We ran PBE on tungsten iridium boride (W9Ir9B2) in Imm2 and found that its volume is 14 Å^3/atom.

When LiAsSe2 in P2_1/c is calculated with HSE06, the calculated minimum vertical gap between the valence and conduction bands is 2.58 eV. Experiment gives LiAsSe2 (Cc) a band gap of 1.11 eV (powder).

We ran HSE06 on Ti2PoO6 in P-31m and found that its calculated minimum vertical gap between the valence and conduction bands is 2.78 eV.

We ran r²SCAN on sodium copper cadmium selenide (NaCuCdSe2) in P3m1 and found that its formation energy per atom is -0.7 eV per atom.

When α-gadolinium(III) sulfide is calculated with r²SCAN, the maximum atomic magnetic moment μ_max is 6.98 Bohr magnetons, the magnetization is 0.00 T and the energy of the lowest non-ferromagnetic order relative to the ferromagnetic state is -4 meV per magnetic atom.

When calcium gallium nitride (Ca3Ga2N4) in C2/c is calculated with r²SCAN, the ρ_calc is 4.27 g/cm3, the decomposition energy (negative if stable) is -36 meV/atom and the crystal binding energy relative to isolated atoms is 4.39 eV per atom. As measured, it has a density of 4.211 g/cm³ (α, monoclinic, X-ray density).

We ran r2SCAN+rVV10 on sodium tungsten chloride (Na2WCl6) in P-31c and found that its formation energy per atom is -1.5 eV per atom.

We ran r²SCAN on gold tantalum sulfide (AuTaS3) in Cmcm and found that its rigidity modulus is 49 GPa and its modulus of elasticity is 127 GPa.

We ran r2SCAN+rVV10 on Ba(OH)2·H2O in Imm2 and found that its formation energy per atom is -1.6 eV per atom. When Ba(OH)2(H2O) (phase not stated) is measured, the formation enthalpy is -299 kcal/mol (298 K).

When KCrP2S7 in C2 is calculated with r²SCAN, the ρ_calc is 2.37 g/cm3, the decomposition energy (negative if stable) is -19 meV/atom and the crystal binding energy relative to isolated atoms is 3.61 eV per atom.

When thallium rhodium tin sulfide (TlRhSn2S6) in Cmcm is calculated with HSE06, the calculated electronic band gap is 1.8 eV.

We ran HSE06 on potassium hafnium iodide (K2HfI6) in I4/m and found that its calculated minimum vertical gap between the valence and conduction bands is 3.13 eV.

We ran r2SCAN+U on MnF2 (manganous fluoride) in I4/m and found that its bulk modulus is 44 GPa. Experiment gives MnF2 (rutile, P42/mnm) a bulk modulus of 88.3 GPa (single crystal, 293 K, from measured elastic constants, ultrasonic light diffraction).

We ran r²SCAN on tantalum rhenium carbide (Ta3Re2C3) in I4/mmm and found that its volume is 12 Å^3/atom.

We ran r2SCAN+rVV10 on thallium iron gallium oxide (Tl2FeGaO4) in I-4 and found that its calculated electronic band gap is 2.3 eV.

When Y2RuZn3 intermetallic in P6_3/mmc is calculated with r²SCAN, the ρ_calc is 7.24 g/cm3, the decomposition energy (negative if stable) is 13 meV/atom, the crystal binding energy relative to isolated atoms is 3.57 eV per atom and the total DOS at the Fermi energy is 0.61 per eV per atom.